{"compound": "caesium calcium hydride (CsCaH3)", "space_group": "No. 221", "method": "PBEsol", "volume [Å³/atom]": 18.7}
{"compound": "body-centered cubic vanadium metal", "system": "(110) biaxial strain, ε = -0.75%", "method": "MACE-MPA-0 (machine-learned potential)", "volume [Å³/atom]": 13.2, "experiment": "unstrained V (Im-3m): volume 13.78 Å³/atom (diffraction)"}
{"compound": "rocksalt tantalum(IV) carbide", "system": "(001) biaxial strain, ε = -0.8%", "method": "r2SCAN", "lowest optical phonon at the zone centre (negative if imaginary) [cm⁻¹]": 525.2, "resistivity from phonons at 300 K (in the basal plane) [μΩ cm]": 17.13, "resistivity from phonons at 300 K (along c) [μΩ cm]": 21.20, "electron-phonon coupling constant λ": 0.938, "electrons' mean free path at 300 K [nm]": 3.910, "experiment": "unstrained TaC (Fm-3m): resistivity 25 μΩ cm (298 K), electron–phonon coupling constant 0.62; unstrained TaC (fcc, Fm-3m): resistivity 30 μΩ cm (pyrolytic deposit)"}
{"compound": "ordered Zr0.5Ti0.5NbN2", "space_group": "No. 119", "method": "PBEsol", "density of states within about 0.2 eV of the Fermi level [states/eV per atom]": 0.443, "shear modulus (Hill average) [GPa]": 159.8, "Young's modulus (Hill average) [GPa]": 408.5, "elastic constant C11 [GPa]": 659.0, "elastic constant C12 [GPa]": 133.6, "elastic constant C13 [GPa]": 125.7}